optB88-vdW gives Pb replacing Al (PbAl) (site 2 of 3) in trigonal Ga3Al3N5P (#156) (1 in 9) a DOS within ~0.4 eV of E_F of 0.095 states/eV per atom.
Experimentally, FeTi (Pm-3m) has a C11 of 310 GPa (B2 (CsCl type), ultrasonic resonance and velocity), a C12 of 86 GPa (B2 (CsCl type), ultrasonic resonance and velocity) and a C44 of 74.9 GPa (B2 (CsCl type), ultrasonic resonance and velocity). DFT-PBEsol gives cubic FeTi (#221) a DOS within ~0.4 eV of E_F of 0.402 states/eV per atom, a Voigt–Reuss–Hill shear modulus of 102.4 GPa, a VRH Young's modulus of 264.3 GPa, a C11 of 418.8 GPa, a C12 of 106.7 GPa and a C44 of 76.72 GPa.
DFT-PBEsol predicts that cubic WAl12 (#204) has a DOS within ~0.4 eV of E_F of 0.337 states/eV per atom.
vdW-DF-cx predicts that monoclinic CoNi3Si4 (#11) has a DOS within ~0.4 eV of E_F of 0.295 states/eV per atom.